Calculated properties

Y<sub>3</sub>In<sub>2</sub>GaN<sub>6</sub> (P4mm) by PET-OMAD-S (machine-learned potential) -> enthalpy of formation -0.9 eV atom⁻¹
InAl<sub>2</sub>N<sub>2</sub>As (P3m1) by PET-OMat-S (machine-learned potential) -> enthalpy of formation -0.7 eV atom⁻¹
ZnSc<sub>2</sub>Se<sub>2</sub>Te<sub>2</sub> (C2) by DFT-PBE -> enthalpy of formation -1.0 eV atom⁻¹
AuGaSTe (R3m) by PBE+D3(BJ) -> enthalpy of formation -0.2 eV atom⁻¹
InAlO<sub>3</sub> (R3m) by DFT-PBE (remark: doubtful: it includes the strain energy of another functional's geometry) -> enthalpy of formation -2.0 eV atom⁻¹
CaBe3O4 (P-62c) by DFT-r2SCAN (remark: doubtful: it includes the strain energy of another functional's geometry) -> enthalpy of formation -3.0 eV atom⁻¹
K3PdNiO4 (Cmcm) by PBE+U -> enthalpy of formation -1.3 eV atom⁻¹
stannite Cu<sub>2</sub>ZnSnS<sub>4</sub> by DFT-PBEsol -> enthalpy of formation -0.5 eV atom⁻¹; vs lab value: Cu2ZnSnS4 (I-4): formation enthalpy -467.6 kJ/mol
WHfC<sub>2</sub> (R-3m) by DFT (LDA) -> enthalpy of formation -0.5 eV atom⁻¹
NbPBr (P-6m2) by rSCAN (remark: doubtful: it includes the strain energy of another functional's geometry) -> enthalpy of formation -0.5 eV atom⁻¹
YSc<sub>2</sub>GaN<sub>4</sub> (C2/m) by DFT-PBE (remark: doubtful: it includes the strain energy of another functional's geometry) -> enthalpy of formation -1.3 eV atom⁻¹
Ga<sub>2</sub>PAs (P3m1), P3m1 atomic arrangement with 33% mixed pairs by r²SCAN+D3(BJ) -> enthalpy of formation -0.5 eV atom⁻¹
PbSiCl<sub>6</sub> (C2) by DFT (LDA) (remark: doubtful: it includes the strain energy of another functional's geometry) -> enthalpy of formation -1.2 eV atom⁻¹
CaPdCoSb<sub>2</sub> (P-4m2) by optB88-vdW (remark: doubtful: it includes the strain energy of another functional's geometry) -> enthalpy of formation -0.4 eV atom⁻¹
TiSiO<sub>4</sub> (C222<sub>1</sub>) by SevenNet-0 (machine-learned potential) -> enthalpy of formation -2.9 eV atom⁻¹
V<sub>2</sub>N (R-3m) by DFT-PBE -> enthalpy of formation -0.8 eV atom⁻¹; vs lab value: V2N (P-31m): formation enthalpy -264.5 kJ/mol (298 K)